Calculated properties

## LiCoO2 [P-1, triclinic]
r2SCAN meta-GGA results
average volume per atom: 8.0 Å^3/atom
observed: LiCoO2 (R-3m): volume = 8.04 Å³/atom (298 K, diffraction)

## LuHf2TaO8 [C2, monoclinic]
r2SCAN meta-GGA results
average volume per atom: 11.5 Å^3/atom

## La2MgNiO6 [P2_1/c, monoclinic]
DFT (PBE) results
mass per unit volume: 6.44 g/cc
energy relative to the most stable decomposition products: -44 meV/atom
cohesive energy: 5.86 eV/atom

## Be2PN3 [Imm2, orthorhombic]
r2SCAN meta-GGA results
average volume per atom: 7.8 Å^3/atom

## LiCuO2 [R-3m, rhombohedral]
HSE06 hybrid DFT results
largest atomic magnetic moment: 1.08 μ_B
volume magnetization μ0M: 0.00 T
energy by which FM order is favored over the best competing order: -5 meV per magnetic atom

## YbCuGa3 [C2/m, monoclinic]
r2SCAN meta-GGA results
E_form: -0.47 eV/atom

## LiO2 [I4/mmm, tetragonal]
r2SCAN+rVV10 results
E_form: -0.92 eV/atom

## La2SiO4(CN2) [P2_1/c, monoclinic]
r2SCAN meta-GGA results
total magnetic moment per atom: 0.00 μ_B/atom

## MgMoO3(SeO3) [R-3, rhombohedral]
r2SCAN+U results
mass per unit volume: 3.91 g/cc

## Cs5MnO4 [P-1, triclinic]
r2SCAN meta-GGA results
average volume per atom: 28.7 Å^3/atom

## KCu2F6 [Ima2]
r2SCAN meta-GGA results
E_form: -2.09 eV/atom

## Ag2FeO4 [Fddd]
DFT (PBE) results
mass per unit volume: 5.63 g/cc
energy relative to the most stable decomposition products: 0 meV/atom
cohesive energy: 3.78 eV/atom
D(EF): 0.15 per eV per atom

## TlYBeBr7 [P-3, trigonal]
r2SCAN+rVV10 results
average volume per atom: 30.2 Å^3/atom

## Na2Mg3Cl8 [R-3m, rhombohedral]
r2SCAN meta-GGA results
E_form: -2.15 eV/atom

## Na2TlBi5 [I4/mmm]
r2SCAN meta-GGA results
average volume per atom: 30.0 Å^3/atom

## Na2ZrN2 [P-3m1, trigonal]
vdW-DF-cx results
E_form: -0.79 eV/atom

## TlTaS3 [P63mc]
HSE06 hybrid DFT results
theoretical energy band gap: 0.65 eV
observed: TlTaS3 (Pnma): optical gap = 0.78 eV (at an unstated temperature)

## Pb2WO5 [P4mm, tetragonal]
vdW-DF-cx results
mass per unit volume: 8.06 g/cc

## AgI3 [R-3m, rhombohedral]
DFT (PBE) results
E_form: -0.10 eV/atom

## Na3ScBr6 [P-31c, trigonal]
r2SCAN meta-GGA results
mass per unit volume: 3.29 g/cc
energy relative to the most stable decomposition products: 6 meV/atom
cohesive energy: 3.39 eV/atom

## Mg2NiMn3O8 [C2/m, monoclinic], element: Mn
r2SCAN+U+V results
average linear-response Hubbard U (r2SCAN): 6.46 eV
average metal–ligand intersite Hubbard V from linear response (r2SCAN): 0.93 eV

## Mg4Ni2PtO8 [C2/m, monoclinic]
a study of an altermagnet's splitting in HSE06 (with r2SCAN+U's k-mesh correction) results
remark: from a coarse k-mesh
average altermagnetic spin splitting (HSE06): 0.068 eV

## monazite-type CaSO4 [P21/c]
DD-r2SCANH results
theoretical energy band gap: 10.60 eV

## ordered SnSe0.5S0.5 [Pmc2_1, orthorhombic]
DFT (PBE) results
theoretical direct band gap: 1.01 eV

## Y6Fe7Al5 [R-3m, rhombohedral]
r2SCAN meta-GGA results
E_form: -0.20 eV/atom

## RhAs [Pnma, orthorhombic]
DFT (PBE) results
B0: 158 GPa

## ScCo3B2 [P6/mmm, hexagonal]
r2SCAN meta-GGA results
mass per unit volume: 6.68 g/cc
energy relative to the most stable decomposition products: 7 meV/atom
cohesive energy: 5.56 eV/atom
D(EF): 0.33 per eV per atom

## VCrB4 [P6/mmm, hexagonal]
r2SCAN meta-GGA results
modulus of elasticity in shear: 213.6 GPa
Young's modulus: 501 GPa

## Sr2Sn [Fm-3m, cubic]
r2SCAN+rVV10 results
modulus of elasticity in shear: 18 GPa
Young's modulus: 44 GPa

## RuPSe [P2_1/c, monoclinic]
DD-r2SCANH with spin-orbit coupling results
offset of the lowest direct gap above the band gap computed with DD-r²SCANH: 0.15 eV

## SmRh6InB2 [Fm-3m, cubic]
r2SCAN meta-GGA results
remark: 4f levels left out
theoretical energy band gap: 0.00 eV

## NiS3 [Im-3, cubic]
r2SCAN+rVV10 results
largest atomic magnetic moment: 0.90 μ_B
volume magnetization μ0M: 0.00 T
magnitude of the spin polarisation of the Fermi-level density of states: 0.0 %
energy by which FM order is favored over the best competing order: -77 meV per magnetic atom